{"formula": "CdMn2Br6", "case": "S substituting for Br in a sheet, 1 in 24", "xc": "DFT (LDA)", "remark": "doubtful: it includes the strain energy of another functional's geometry", "ΔE_sub [eV]": 1.40}
{"formula": "tetragonal HfTiN₂O", "sg": "I4mm, tetragonal", "case": "zirconium substituting for titanium (Zr(Ti)), 1 in 5", "xc": "DFT-HSE06", "remark": "doubtful: it includes the strain energy of another functional's geometry", "ΔE_sub [eV]": -0.49}
{"formula": "orthorhombic CaLaCuSe₂Te", "sg": "Cmcm, orthorhombic", "case": "neutral calcium vacancy (V(Ca)), 36-atom cell", "xc": "DFT-HSE06", "calculated width of the largest electronic gap close to EF [eV]": 1.624, "calculated E_LUMO − E_HOMO [eV]": 0.000}
{"formula": "(001)-oriented tetragonal HoTiGe surface", "sg": "P4/nmm, tetragonal", "case": "7.6 Å film", "xc": "DFT-PBEsol", "E_surf [J/m²]": 0.69}
{"formula": "CoPt2Cu", "sg": "I4/mmm", "case": "(100) surface, 7.6 Å film", "xc": "v2-sregTM", "DOS near EF (about ±0.2 eV) [states/eV per atom]": 0.756, "electron spin polarization in an energy window around EF [%]": -28.59, "largest local magnetic moment (spin contribution) [Bohr magnetons]": 2.117}
{"formula": "monoclinic ordered AlTa₀.₅Nb₀.₅O₄", "sg": "P2, monoclinic", "xc": "DFT-r2SCAN", "effective mass of electrons [mₑ]": 2.04}
{"formula": "Hf₃C₂Sn MAX phase", "case": "bismuth substituting for tin (Bi(Sn)), 1 in 6", "xc": "HISS", "DOS near EF (about ±0.4 eV) [states/eV per atom]": 0.219}
{"formula": "Ca2MnO3", "sg": "P-3m1", "xc": "optPBE-vdW", "largest local magnetic moment (spin contribution) [Bohr magnetons]": 4.447}
{"formula": "tetragonal Zr₅Fe₄Co", "sg": "P4/mmm, tetragonal", "xc": "DFT-r2SCAN", "V/N [Å3/atom]": 16.5}
{"formula": "Al4As3Sb", "sg": "Pm", "xc": "MACE-MPA-0 (machine-learned potential)", "V/N [Å3/atom]": 24.8}
{"formula": "B2 LaIn", "xc": "HISS", "DOS near EF (about ±0.4 eV) [states/eV per atom]": 0.405}
{"formula": "orthorhombic Sc₅TiRu₆", "sg": "Cmmm, orthorhombic", "case": "neutral ruthenium vacancy (V(Ru)) (next to 6 Ru, 6 Sc and 2 Ti), 36-atom cell, from the pure elements", "xc": "MACE-MPA-0 (machine-learned potential)", "defect formation enthalpy ΔHf [eV]": 1.35}
{"formula": "(010)-oriented orthorhombic Ta₂Ti₃C₅ surface", "sg": "Immm, orthorhombic", "case": "8.7 Å film", "xc": "BEEF-vdW", "DOS near EF (about ±0.2 eV) [states/eV per atom]": 0.232}
{"formula": "monoclinic NaScAs₂O₇", "sg": "C2, monoclinic", "case": "tin substituting for arsenic (Sn(As)), 10% Sn", "xc": "DFT-r2SCAN", "total spin magnetic moment of the cell [Bohr magnetons]": 1, "largest local magnetic moment (spin contribution) [Bohr magnetons]": 0.743}
{"formula": "tetragonal Fe₄Co₃Pd", "sg": "I4₁/amd, tetragonal", "xc": "EAM (force field)", "bulk modulus B0 [GPa]": 186}
{"formula": "monoclinic MgZn₂InGaO₆", "sg": "Pm, monoclinic", "xc": "DFT (LDA)", "effective mass of electrons [mₑ]": 0.21}
{"formula": "(0001)-oriented rhombohedral Pd₃Te₂ surface", "sg": "R32, rhombohedral", "case": "10.6 Å film", "xc": "DFT-HSE06", "calculated band gap [eV]": 0.00}
{"formula": "La2PtAuZn4", "sg": "Amm2", "case": "Ni substituting for Pt, 1 in 4", "xc": "MS-PBEl", "DOS near EF (about ±0.4 eV) [states/eV per atom]": 0.546}
{"formula": "orthorhombic ZnSe (zinc monoselenide)", "sg": "Pmmn, orthorhombic", "case": "(010) surface plane, 12.3 Å film", "xc": "DFT-r2SCAN", "E_vac − E_CBM [eV]": 3.68, "experiment": "ZnSe (F-43m): electron affinity 4.09 eV (approximate value)"}
{"formula": "(101̄1)-oriented rhombohedral Ni₂AgSn₄ surface", "sg": "R3̄m, rhombohedral", "case": "10.9 Å film", "xc": "DFT-HSE06", "vacuum work function [eV]": 4.35}
{"formula": "SrB2PtO6", "sg": "R-3", "case": "In substituting for B, 1 in 8", "xc": "optB86b-vdW", "remark": "doubtful: it includes the strain energy of another functional's geometry", "ΔE_sub [eV]": 4.11}
{"formula": "Zn3MoN4", "sg": "Pmn21", "case": "Si substituting for N (site 2 of 3), 1 in 16", "xc": "LDA+U", "total spin magnetic moment of the cell [Bohr magnetons]": 0.997, "largest local magnetic moment (spin contribution) [Bohr magnetons]": 0.162}
{"formula": "tetragonal Sr₂SnO₄ (distrontium stannate)", "sg": "P4₂/ncm, tetragonal", "case": "tellurium substituting for tin (Te(Sn)), 1 in 4", "xc": "DFT-HSE06", "remark": "doubtful", "calculated width of the largest electronic gap close to EF [eV]": 1.825, "experiment": "undoped Sr2SnO4 (Cmce): optical gap 4.6 eV (roughly, at an unstated temperature, by optical absorption)"}
{"formula": "ilmenite nickel titanium trioxide", "case": "zirconium substituting for nickel (Zr(Ni)), 1 in 8", "xc": "r2SCAN+rVV10", "remark": "not the ground state", "total spin magnetic moment of the cell [Bohr magnetons]": 12, "largest local magnetic moment (spin contribution) [Bohr magnetons]": 1.606}
{"formula": "AuGa", "sg": "Pnma", "xc": "DFT (LDA)", "DOS near EF (about ±0.2 eV) [states/eV per atom]": 0.243}
{"formula": "(001)-oriented monoclinic FePt₃Ga surface", "sg": "C2/c, monoclinic", "case": "8.7 Å film", "xc": "DFT-r2SCAN", "mean NN distance [Å]": 2.554, "slab thickness between the outermost nuclei [Å]": 6.837, "min. internuclear distance [Å]": 2.491}
{"formula": "AgAuSn8", "sg": "P2/c", "xc": "DFT-PBEsol", "enthalpy of formation [eV/atom]": -0.07}
{"formula": "tetragonal LaUAs₂", "sg": "P4/mmm, tetragonal", "xc": "SevenNet-0 (machine-learned potential)", "lowest ω_opt(Γ) (< 0 if imaginary) [cm⁻¹]": 58.21}
{"formula": "Ru₃PtGeSi₃", "case": "film, in (110) orientation,, about 11 Å thick, with Pb for the outermost Si", "xc": "EV93", "remark": "doubtful", "DOS near EF (about ±0.2 eV) [states/eV per atom]": 0.375}
{"formula": "IrNiGe2Si2", "sg": "R-3m", "case": "Al substituting for Ge, 1 in 8", "xc": "BLYP", "remark": "doubtful: it includes the strain energy of another functional's geometry", "ΔE_sub [eV]": -1.52}
{"formula": "TaPd2Zn", "sg": "P4/mmm", "case": "(110) surface, 8.0 Å film", "xc": "r2SCAN+SOC", "remark": "doubtful: it includes the strain energy of another functional's geometry", "E_surf [J/m²]": 2.08}
{"formula": "CaIrSn", "case": "film, in (100) orientation,, about 11 Å thick (on the ordered crystal's own axes)", "xc": "rMS-RPBEl", "DOS near EF (about ±0.2 eV) [states/eV per atom]": 0.560}